- Pt₂CuAl in Pmmm, #47: GAM calculated energy band gap 0.0 eV
- AlInGa₂N₃As in Cm, #8: PBEsol+SOC (remark: doubtful: the gap is so narrow that the bands may be crossed or inverted) calculated energy band gap 0.1 eV
- LaAuSe2 in C2/m: M05-2X calculated energy band gap 4.3 eV
- In2Al2NP3 in Amm2, on the lattice of In2Al2NAs3: DFT-r2SCAN calculated energy band gap 0.0 eV
- Pt₃Ni₂Cd in P4/mmm, #123: DFT (LDA) calculated energy band gap 0.0 eV
- molybdenum ditelluride (MoTe₂) in P6̄m2, #187, +1% biaxial strain in the (0001) plane: DFT-HSE06 calculated energy band gap 1.4 eV [measured: unstrained MoTe2 (2H, P63/mmc): band gap = 0.88 eV (300 K, infrared measurement at ambient conditions)]
- Zr3NbO8 in P-43m: DFT-HSE06 calculated energy band gap 0.0 eV
- IrAg7 in Fm-3m, +1.5% biaxial strain in the (001) plane: DFT-r2SCAN calculated energy band gap 0.0 eV